crystal; space group; case; theory; remark; result; measured
Cd1 Ir1 Sn2; Cmcm; -; HSE; -; density of states within about 0.2 eV of the Fermi energy 0.266 states/eV per atom; -
Co1 Fe1 Ni1 V1; Pmmm; lattice fixed to that of VRuCoNi; GGA-PBEsol; doubtful; "avg. NN distance r_NN 2.507 Å; ⟨d_NN⟩ (Fe site, 12-fold coordination) 2.535 Å"; -
scheelite yttrium niobate; -; -; HSE; -; V/N 12.3 Å3/atom; YNbO4 (C2/c): volume 12.22 Å³/atom (diffraction)
vysotskite (palladium sulfide); P42/m; -; r²SCAN; -; formation energy -0.48 eV atom⁻¹; formation enthalpy -75 kJ/mol
Ag2 Al1 Cu1 Se4; I-4; -; r²SCAN; -; "lattice parameter a 5.829 Å; unit cell dimension c 11.18 Å; ρ 5.441 g/cm3; avg. NN distance r_NN 2.438 Å"; -
m-zirconia; -; uniaxially strained by -3% along [001]; r²SCAN; -; electron band mass 1.55 m_0; -
ordered Ba1.5Ca0.5LaN2; Pm; under 4.5 GPa; r²SCAN; -; "lattice parameter a 6.428 Å; lattice constant b 3.704 Å; unit cell dimension c 9.997 Å; ρ 5.607 g/cm3; avg. NN distance r_NN 2.554 Å; minimum distance from La to its nearest neighbors 2.583 Å"; -
V6 W1; R-3; -; GGA-PBEsol; -; density of states within about 0.2 eV of the Fermi energy 1.473 states/eV per atom; -
VFeCoPd; Pmmm; -; GGA-PBEsol; doubtful; formation energy -0.15 eV atom⁻¹; -
Pt1 Sn2 Ta1 Te8; P3m1; -; HSE; -; density of states within about 0.4 eV of the Fermi energy 0.395 states/eV per atom; -
Pt1 Ti8; I4/mmm; -; GGA-PBEsol; -; formation energy -0.20 eV atom⁻¹; -
Cu2 Na1 Te4 V1; P-42m; -; SCAN; -; V/N 31.6 Å3/atom; -
Mn8Ge; I4/mmm; +0.8% biaxial strain in the (001) plane; HSEsol; -; "density of states within about 0.2 eV of the Fermi energy 0.521 states/eV per atom; strain energy per atom 1.582 meV per atom; average in-plane normal stress (+ tensile, − compressive) 2.722 GPa"; -
ordered Cs1.5Na1.5Bi; P3m1; -; MACE-MPA-0 (machine-learned potential); -; formation energy -0.36 eV atom⁻¹; -
Ge2 Hf2 Ta1; P4/mbm; -; r²SCAN; -; density of states within about 0.2 eV of the Fermi energy 0.345 states/eV per atom; -
Ag1 Co4 Fe1; Pmm2; -; OFR2; -; "density of states within about 0.2 eV of the Fermi energy 0.870 states/eV per atom; spin polarization ratio near the Fermi energy -66.14 %; largest local spin magnetic moment μ_spin 2.775 Bohr magnetons"; -